First-principles data

Task: estimate the r2SCAN, for the best-conducting or the mean polarisation result for Ti<sub>6</sub>SnSb (Pm-3, #200) (remark: above a zero of ε1 at 0.40 eV that is too damped to count).
Answer: energy of the lowest plasmon for the best-conducting or the mean polarisation 17.02 eV

Q: What does r2SCAN give for MgGa<sub>5</sub>O<sub>8</sub> (F-43m, #216)?
A: The bulk modulus is 182 GPa.

Task: estimate the r2SCAN result for Sc<sub>7</sub>NCl<sub>12</sub> (R-3, #148).
Answer: formation energy -2.23 eV per atom

Q: What does HSEsol give for In3AlP4 (P-43m)?
A: The formation energy is -0.41 eV per atom.

Task: estimate the OFR2 result for ε1-Cu3Ge (Pmmn).
Answer: volume 12.2 Å³ per atom

Task: estimate the HSE06+D3 result for β-V<sub>2</sub>O<sub>5</sub>.
Answer: calculated band gap 3.02 eV
Experiment gives V2O5 (orthorhombic alpha-V2O5, Pmmn) an optical gap of 2.47 eV (powder, UV-Vis absorption).

Task: estimate the r2SCAN result for TaNb<sub>3</sub>In<sub>2</sub>C<sub>2</sub> (P3m1, #156).
Answer: volume 15.8 Å³ per atom

Q: What does r2SCAN+U give for Pb<sub>3</sub>CrO<sub>6</sub> (Cmc2<sub>1</sub>, #36)?
A: The volume is 17.3 Å³ per atom.

Task: estimate the r2SCAN result for Ca2Pb3O8 (C2/m).
Answer: calculated band gap 1.64 eV

Q: What does HSE06 give for GaAl4Sb5 (Imm2)?
A: The formation energy is -0.28 eV per atom.

Q: What does r2SCAN give for BaPb (Cmcm, #63)?
A: The shear modulus is 15 GPa and the Young's modulus is 39 GPa.

Q: What does Boltzmann equation in r2SCAN+rVV10 give for Mg<sub>2</sub>HgZnTe<sub>4</sub> (I-42m, #121)?
A: The share of the lattice thermal conductivity that is tunnelling between modes at 300 K by the Boltzmann equation in r2SCAN is 3.93 %, the ratio of the best direction's lattice thermal conductivity to the worst's at 300 K by the Boltzmann equation in r2SCAN is 1.28, the lattice thermal conductivity in its worst direction at 300 K by the Boltzmann equation in r2SCAN is 1.62 W/(m K), the mean width of the phonons, as a share of their frequency, at 300 K by the Boltzmann equation in r2SCAN is 1.86 %, the mean lattice thermal conductivity at 300 K by the Boltzmann equation in r2SCAN is 1.93 W/(m K) and the mean lattice thermal conductivity in r2SCAN with dispersion forces at 300 K in grains of 50 nm is 1 W/(m K).